Compound  Space group  Case  Theory  Remark  Result  measured
Pd4Ag5  C2/m  In incorporated on the Pd sublattice (In_{Pd}) (next to 8 Ag and 4 Pd), 1 of 16 replaced  SG4  doubtful: it includes the strain energy of another functional's geometry  ΔE_sub -1.13 eV  -
WMoC (10-10)  P-3m1  10.5 Å thick film  DFT (r2SCAN)  -  γ_surf 3.17 J/m2  -
ScIn2N3  Immm  -  r2SCAN+rVV10+SOC  -  electron effective mass 0.16 m0  -
TiPo  P63/mmc  (10-10) surface, 9.7 Å film  DFT-PBEsol  -  density of electronic states g(E) within roughly 0.2 eV on either side of the Fermi level 1.316 states/eV per atom  -
wadsleyite (magnesium orthosilicate)  -  In incorporated on the Si sublattice (In_{Si}), 1 of 4 replaced  DFT-PBEsol  -  total spin moment per cell 1 Bohr magnetons; largest local spin magnetic moment μ_spin 0.390 Bohr magnetons  -
Nb12InSb3  Pmmm  neutral missing Nb atom (v_{Nb}) (site 3 of 5), 32-atom simulation cell, with respect to the elemental phases  PET-OMAD-S (machine-learned potential)  -  formation enthalpy 2.15 eV  -
GaAl3N3Sb  -  neutral missing Al atom (v_{Al}) (site 3 of 3) in a sheet, supercell size: 32 atoms  hybrid DFT (HSE06)  -  density of electronic states g(E) within roughly 0.4 eV on either side of the Fermi level 0.189 states/eV per atom  -
Tl2PtCl5Br (100)  I4mm  13.8 Å thick film  MACE-MPA-0 (machine-learned potential)  -  γ_surf 0.07 J/m2  -
Zn4SeTe3  Cm  -  PET-OMat-S (machine-learned potential)  -  atomic volume 28.1 A^3/atom  -
Sn4PtS3Se7  Cm  -  rVV10  -  atomic volume 25.0 A^3/atom  -
MnNiS4  -  free-standing 2D crystal  DFT (r2SCAN)  -  valence band maximum below the vacuum level 5.95 eV  -
3R-tantalum diselenide  R3m  In incorporated on the Ta sublattice (In_{Ta}), 25% In substitution  r2SCAN-L  -  density of electronic states g(E) within roughly 0.4 eV on either side of the Fermi level 0.306 states/eV per atom  -
CrRh2  Cmcm  -  r2SCAN+rVV10  -  atomic volume 12.8 A^3/atom  -
CaF2 (calcium fluoride)  P-62m  neutral missing F atom (v_{F}) (11-fold site), supercell size: 54 atoms  DFT (r2SCAN)  -  computed maximum gap around the Fermi energy 5.786 eV; computed E_LUMO − E_HOMO 1.280 eV  undoped CaF2 (Fm-3m): band gap = 11.8 eV
ZrNbTe4  P-3m1  Ta incorporated on the Nb sublattice (Ta_{Nb}), 1 of 4 replaced  rVV10  -  ΔE_sub 0.34 eV  -
YPt3As  I4mm  -  DFT-PBEsol  -  bulk modulus B0 173 GPa  -